Calculated properties

AlO4P in C2/m
functional: r2SCAN+rVV10
ΔHf: -2.9 eV per atom
measured: AlO4P (phase not stated): formation enthalpy = -1733.8 kJ/mol (single crystal, 298 K)

CdCl2Hg2Se2 in P1, without spin polarization
functional: GGA-PBE
ΔHf: -0.6 eV per atom

ScZrP in P-3m1
functional: r²SCAN
cell volume per atom: 22 Å^3/atom

CaF3Li in Pnma
functional: r²SCAN
ρ: 3.20 g cm⁻³
energy relative to competing phases: 31 meV/atom
cohesive energy of the solid: 5.04 eV per atom

CuErGe in P6_3mc
functional: GGA-PBE
cell volume per atom: 19 Å^3/atom

KNa2Mn3As3 in P4/nmm
functional: r²SCAN
ρ: 3.99 g cm⁻³
energy relative to competing phases: 4 meV/atom
cohesive energy of the solid: 3.05 eV per atom

SrTiF6 in R-3
functional: r²SCAN
ρ: 2.82 g cm⁻³
cohesive energy of the solid: 5.38 eV per atom

Ag2FeS4Sn in Pm
functional: r2SCAN+rVV10
cell volume per atom: 22 Å^3/atom
measured: Ag2FeS4Sn (I-42m): volume = 22.57 Å³/atom (diffraction)

F6NiSc in C2
functional: r2SCAN+U
ΔHf: -3.0 eV per atom

BaBeGe2Te6 in P1
functional: r²SCAN
theoretical VBM–CBM gap: 1.0 eV

Fe3AlO6 in R3
functional: r²SCAN
maximum local magnetic moment: 3.80 μ_B
spontaneous magnetization: 0.60 T
energetic preference for ferromagnetism over the lowest-lying alternative ordering: -262 meV per magnetic atom

CrCu2S4Sn in I-42m
functional: r²SCAN
remark: the magnetic order is undecided
maximum local magnetic moment: 3.32 μ_B
spontaneous magnetization: 0.29 T
energetic preference for ferromagnetism over the lowest-lying alternative ordering: 2 meV per magnetic atom